DFT results

Sc2ZrTe4 (space group C2/m) by r2SCAN+rVV10 => formation energy -1.30 eV/atom
thortveitite-type In2Ge2O7 (space group C2/m) by BSE on r2SCAN => linear dichroism of the O K edge 1.26 Mb, depth of the O K edge's first peak under the conduction band by the Bethe-Salpeter equation -1.5 eV
CsAlS2 (space group C2/c) by r²SCAN => volume 28.3 Å³/atom
V3N2 (space group R-3c) by r²SCAN => spin polarisation of the current, negative for the minority spin 0.00 %, lowest plasma frequency of any direction 3.36 eV, highest plasma frequency of any direction 3.50 eV, resistivity times mean free path 11.2 10⁻¹⁶ Ω m², resistivity times mean free path, along the best axis 10.6 10⁻¹⁶ Ω m², resistivity times mean free path, along the worst axis 11.5 10⁻¹⁶ Ω m²
ZrTaSi (space group Pnma) by r²SCAN => formation energy -0.78 eV/atom
TaMn2B4 (space group Immm) by G₀W₀@PBEsol => lifetime of electrons at 2 eV by G0W0 from PBEsol 5.2 fs, inelastic mean free path of electrons at 2 eV by G0W0 from PBEsol 2.0 nm, inelastic mean free path of electrons at 5 eV by G0W0 from PBEsol 0.9 nm, lifetime of holes at 2 eV by G0W0 from PBEsol 4.4 fs, inelastic mean free path of holes at 2 eV by G0W0 from PBEsol 1.3 nm, ratio of majority to minority electrons' paths at 2 eV by G0W0 from PBEsol 4.0
Y5Se7 (space group C2/m) by r2SCAN+rVV10 => net magnetic moment 0.00 μB/atom
ilmenite-type LiNbO3 (space group R-3), temperature: 300, carriers: holes, doping: 19 by r²SCAN => ratio of the best axis's peak power factor with holes at 300 K by AMSET to the worst axis's at that doping 2.4, peak figure of merit with holes at 300 K for an assumed lattice 0.94, holes' deformation potential 1.7 eV, electronic permittivity, as AMSET was given it 4.2, static permittivity, as AMSET was given it 21.6, polar phonon's effective energy 72 meV
RbAlF4 (space group Pmmn) by r²SCAN => volume 13.6 Å³/atom; vs observed: volume 13.51 Å³/atom (diffraction)
Fe3Rh (space group P4/mmm), (210) surface by r²SCAN => surface energy 2.53 J/m2
zinc-blende MgS by DD-r2SCANH => calculated band gap 5.74 eV
Mg3Ir2P2 (space group C2/m), (40-1) surface by r²SCAN => surface energy 0.71 J/m2
CsCu3O2 (space group P-3m1), (0001) surface by r2SCAN+U => surface energy 0.29 J/m2
NiTiO3 (space group R3c) by r2SCAN+U => formation energy -2.47 eV/atom; vs observed: NiTiO3 (R-3): formation enthalpy -287.35 kcal/mol (298 K)
Ti3V2O9 (space group C2/c) by r2SCAN+U => free path beyond which half of the heat is carried at 300 K by the Boltzmann equation in r2SCAN+U 44.3 nm, share of the heat-carrying phonons' scattering that is by four-phonon collisions at 300 K by the Boltzmann equation in r2SCAN+U 6.8 %
MnTa2O6 (space group P42/mnm) by r²SCAN => net magnetic moment 0.00 μB/atom